First-principles data

theta-Al2O3, Va_O (q = 0) center (site 3 of 3), 30-atom supercell by PBE0@PBE → calculated width of the largest electronic gap close to EF 5.328 eV, calculated electronic gap between occupied and empty levels 5.328 eV [experiment: undoped Al2O3 (θ, C2/m): band gap 7.4 eV]
Al2InSb3 (space group No. 156) by HSE06@PBE → calculated width of the largest electronic gap close to EF 1.075 eV, calculated electronic gap between occupied and empty levels 1.075 eV
CdF2, sheet by PBE+D3(BJ) → calculated width of the largest electronic gap close to EF 3.865 eV, calculated electronic gap between occupied and empty levels 3.865 eV
ordered Mg0.4Zn0.6O (space group No. 160) by revPBE → calculated width of the largest electronic gap close to EF 1.497 eV, calculated electronic gap between occupied and empty levels 1.497 eV [experiment: Mg0.4Zn0.6O (alloy, wurtzite, P63mc): optical gap 4.35 eV (film, 298 K, approximate, excitonic absorption edge, barrier layers, optical transmittance)]
MgSe3Te2Zn4 (space group No. 8), Va_Se (q = 0) center (next to 2 Mg and 2 Zn), 30-atom supercell by r²SCAN → calculated width of the largest electronic gap close to EF 1.827 eV, calculated electronic gap between occupied and empty levels 1.827 eV
Pb2SSe (space group R-3m), neutral S vacancy, 28-atom cell by HSE → calculated width of the largest electronic gap close to EF 0.760 eV, calculated electronic gap between occupied and empty levels 0.760 eV [experiment: undoped PbS0.5Se0.5 (alloy, Fm-3m): band gap 0.33 eV (300 K)]
α-GeTe (space group R3m) by HSE06@PBE → calculated width of the largest electronic gap close to EF 0.686 eV, calculated electronic gap between occupied and empty levels 0.686 eV [experiment: band gap 0.6 eV (distorted rock salt)]
NaBiTi2O6 (space group R3) by PBE0 → calculated width of the largest electronic gap close to EF 4.833 eV, calculated electronic gap between occupied and empty levels 4.833 eV [experiment: Bi0.5Na0.5TiO3 (rhombohedral perovskite, R3c): band gap 3.07 eV (powder, UV-vis absorption)]
Ba2O6SnZr (space group No. 123) by B3LYP → calculated width of the largest electronic gap close to EF 4.838 eV, calculated electronic gap between occupied and empty levels 4.838 eV [experiment: BaZr0.5Sn0.5O3 (alloy, Pm-3m): band gap 4.2 eV (UV-vis diffuse reflectance at room temperature)]
ordered Cd0.5Zn0.5Te (space group No. 160), Al_Cd center, doped with 25% aluminum by r²SCAN → calculated width of the largest electronic gap close to EF 1.172 eV, calculated electronic gap between occupied and empty levels 0.000 eV
PbSb2O6-type SrSb2O6 (space group P-31m), neutral O vacancy, 27-atom cell by GGA-PBEsol → calculated width of the largest electronic gap close to EF 1.427 eV, calculated electronic gap between occupied and empty levels 1.427 eV [experiment: undoped SrSb2O6 (P-31m): band gap 5.0 eV (powder, optical)]
BiBr4O4Sb3, Si_Sb center (site 2 of 2) in a sheet, sublattice concentration 1/6 by DFT-LDA → calculated width of the largest electronic gap close to EF 1.398 eV, calculated electronic gap between occupied and empty levels 0.000 eV
delafossite CuInO2, Hg_In center, sublattice concentration 1/7 by HSE06+D3(BJ) → calculated width of the largest electronic gap close to EF 0.913 eV, calculated electronic gap between occupied and empty levels 0.000 eV, M_tot per cell 1 Bohr magnetons, largest atomic spin magnetic moment 0.184 Bohr magnetons
InGa3SeS3 (space group P3m1) by HSE06@PBE → calculated width of the largest electronic gap close to EF 1.868 eV, calculated electronic gap between occupied and empty levels 1.868 eV
GeN4Si2 (space group No. 11), Ge_Si (q = 0) center (site 1 of 2), 28-atom supercell by HSE03 → calculated width of the largest electronic gap close to EF 4.762 eV, calculated electronic gap between occupied and empty levels 4.762 eV
tetragonal BaO3Ti (space group No. 99) by AM05 → calculated width of the largest electronic gap close to EF 1.731 eV, calculated electronic gap between occupied and empty levels 1.731 eV [experiment: band gap 3.2 eV (tetragonal, approximate)]
BrCl2Li3 (space group No. 12), Te_Br center, sublattice concentration 1/5 by HSE06@PBE → calculated width of the largest electronic gap close to EF 3.617 eV, calculated electronic gap between occupied and empty levels 1.577 eV, M_tot per cell 1 Bohr magnetons, largest atomic spin magnetic moment 0.317 Bohr magnetons
sulvanite Cu3VS4 (space group P-43m) by PBE+U → calculated width of the largest electronic gap close to EF 1.644 eV, calculated electronic gap between occupied and empty levels 1.644 eV [experiment: band gap 1.3 eV (infrared absorption edge)]
BiSbTe3, Pb_Bi center in a sheet, sublattice concentration 1/4 by RPBE → calculated width of the largest electronic gap close to EF 0.852 eV, calculated electronic gap between occupied and empty levels 0.000 eV
ordered Cs0.5Rb0.5H (space group No. 166), Va_Rb (q = 0) center, 28-atom supercell by r²SCAN → calculated width of the largest electronic gap close to EF 3.019 eV, calculated electronic gap between occupied and empty levels 0.000 eV
WMoSe4 (space group Pmma), S substituting for Se (next to 2 Mo and 1 W), 1 in 16 by GFN1-xTB (tight binding) → calculated width of the largest electronic gap close to EF 1.212 eV, calculated electronic gap between occupied and empty levels 1.212 eV [experiment: Mo0.5W0.5Se2 (monolayer, P63/mmc): optical gap 1.57 eV (monolayer, 300 K, photoluminescence)]
ClCuFH (space group No. 160), Pb_Cu center, (0001) biaxial strain ε∥ = -1% (ordered-cell indexing), 1 of 8 sublattice sites by PBE+D3 (remark: doubtful: the moment doesn't fit the electron count, so bands are partly filled on this k-mesh) → calculated width of the largest electronic gap close to EF 0.452 eV, calculated electronic gap between occupied and empty levels 0.000 eV
MoSSe (space group No. 187), Va_Se (q = 0) center, 24-atom supercell by r2SCAN+rVV10 → calculated width of the largest electronic gap close to EF 0.393 eV, calculated electronic gap between occupied and empty levels 0.393 eV [experiment: MoSSe (P3m1): band gap 1.96 eV (film, 1 layer, 13 K, scanning tunnelling spectroscopy)]
GeMg4O8Si (space group No. 156) by mBJ → calculated width of the largest electronic gap close to EF 5.952 eV, calculated electronic gap between occupied and empty levels 5.952 eV